[r²SCAN] orthorhombic barium chloride: shear modulus G = 13 GPa, E = 34 GPa
[r²SCAN] CsTlZnB2O5 (space group P1): net magnetization = 0.00 μB/atom
[r2SCAN+rVV10] LiMgMnIn₁₂Ga₂As₁₆ (space group Fmm2), (100) surface: E_surf = 0.72 J/m²
[r²SCAN] BaB₄N₅H (space group P2₁/c): V/N = 12.6 A^3/atom
[r²SCAN] lutetium aluminum carbide Lu₄Al₂C₅ (space group P-1), Heᵢ center (remark: in a cell of 44 atoms): He–host binding energy for a single guest atom = -1.04 eV, ΔV on adding one He atom = 2.6 Å^3
[r²SCAN] Zr5Si3C (space group P63/mcm), (10-12) surface: E_surf = 2.01 J/m²
[r²SCAN] Ca-Rh-Al compound Ca₂Rh₂Al (space group Immm): compression modulus = 80 GPa
[r2SCAN+rVV10] Cs₂Rb₃Na₂Ag₈V₅O₂₀ (space group I222): V/N = 15.8 A^3/atom
[r²SCAN] strontium tetraborate (space group C2): calculated Eg = 7.95 eV; vs lab value: SrB4O7 (orthorhombic Pmn21): optical gap 10.33 eV (optical absorption edge)
[r²SCAN] Be2Ge2As3P (space group C2): calculated Eg = 0.93 eV
[r2SCAN+rVV10] ordered In₀.₈Ga₀.₂As (space group I-4): density = 5.57 g/cm^3, ΔE vs. competing phases = 3 meV/atom, cohesion energy = 3.26 eV/atom
[r²SCAN] (NH4)3NaSn4F12 (space group P1), (010) surface: E_surf = 0.16 J/m²
[r²SCAN] Al₃BC (space group P6₃/mmc): net magnetization = 0.00 μB/atom
[r²SCAN] TiWPd6 (space group P4/mmm): V/N = 14.8 A^3/atom
[r2SCAN+U+rVV10] Ca₄Ni₃O₈(O₂)₂ (space group P-1), face: (0 0 1): relative area of the {001} form in the equilibrium morphology = 11 %
[r²SCAN] CsRbCa₂HfNb₂O₁₀ (space group P2₁): average surface energy γ_avg of the Wulff particle = 0.20 J/m², fraction of the Wulff shape covered by the predominant {hkl} family = 85 %, Wulff shape elongation = 1.12